DFT results

According to MACE-MPA-0 (machine-learned potential), Zr₅CuPb₃ in P6₃/mcm (under biaxial strain of +1% in the (0001) plane, other dimensions fixed) has an energy difference ΔE with respect to the unstrained lattice of 4.117 meV per atom and an average in-plane stress (tensile positive) of 2.895 GPa.

According to vdW-DF2, rutile-type iridium oxide (4 GPa) has an atomic volume of 11 Å3/atom. Measurements on IrO2 (P42/mnm) at ambient pressure find a volume of 10.68 Å³/atom (diffraction).

At the SevenNet-0 (machine-learned potential) level, TiVO₃ in R3̄ (-1% equibiaxial strain in (0001)) (remark: not the ground state) shows an atomic volume of 11 Å3/atom.

At the PBE level, MgZnO₂ in P3m1 (5 GPa) shows an atomic volume of 12 Å3/atom.

At the HSE06@PBE level, Mg₃ZnO₄ in Cmmm (-2% equibiaxial strain in (001)) shows a calculated band gap of 5.5 eV.

According to PBEsol, InAlBi2 in R3m has an atomic volume of 35 Å3/atom.

At the PBE level, Mn₆FeNi in Pm3̄ (remark: doubtful) shows an atomic volume of 11 Å3/atom.

According to SevenNet-l3i5 (machine-learned potential), Cu₂InAlO₄ in P3̄m1 (under biaxial strain of +3% in the (101̄0) plane, other dimensions fixed) has an energy difference ΔE with respect to the unstrained lattice of 26.52 meV per atom and an average in-plane stress (tensile positive) of 10.83 GPa.

At the PBE level, NbCrSi in P6̄2m shows a density of electronic states g(E) within roughly 0.2 eV on either side of the Fermi level of 0.538 states/eV per atom.

According to PET-OMAD-S (machine-learned potential), Ti₃PtSi₄ in Pm (+1.5% equibiaxial strain in (010)) has an energy difference ΔE with respect to the unstrained lattice of 4.541 meV per atom and an average in-plane stress (tensile positive) of 2.876 GPa.

At the PBE level, fluorite-type CoSi2 in Fm-3m (+3% uniaxial strain along [111], other dimensions held) shows a calculated band gap of 0.0 eV.

At the SevenNet-0 (machine-learned potential) level, FePtNi₆ in P4/mmm (uniaxial strain ∥ [001]: -1.5%) shows an energy difference ΔE with respect to the unstrained lattice of 0.563 meV per atom and a stress along the uniaxial loading direction (positive for tension) of -0.987 GPa.